Computed values

Calculations on orthorhombic Mg2NiO4 [Imma, No. 74] with DFT-PBEsol yield an atomic volume of 10.1 A^3/atom.
Calculations on hexagonal diamond Si [P63/mmc] with hybrid DFT (HSE06) yield an atomic volume of 20.1 A^3/atom. In experiments on Si (Fd-3m), the volume is 20.02 Å³/atom (298 K, diffraction).
Calculations on hexagonal CaAuP [P-6m2, No. 187] with DFT (r2SCAN) yield an atomic volume of 20.8 A^3/atom. As measured, CaAuP (P63/mmc) has a volume of 20.47 Å³/atom (diffraction).
Calculations on tetragonal AgCd5 [P4/mmm, No. 123] with PET-OMAD-S (machine-learned potential) yield an atomic volume of 19.8 A^3/atom.
Calculations on CaAgTe2 [P4/mmm] with TPSS yield an atomic volume of 29.0 A^3/atom.
Calculations on monoclinic YCoNi3Sn6 [Cm, No. 8] ((001) plane strained biaxially by -2%) with MACE-MPA-0 (machine-learned potential) yield an atomic volume of 19.3 A^3/atom.
With PET-OMat-S (machine-learned potential), we obtain for tetragonal TaFe6Cd [P4/mmm, No. 123] an atomic volume of 13.3 A^3/atom.
With PET-MAD-S 1.6 (machine-learned potential), we obtain for cubic CdSnBi2 [Fm-3m, No. 225] an atomic volume of 28.2 A^3/atom.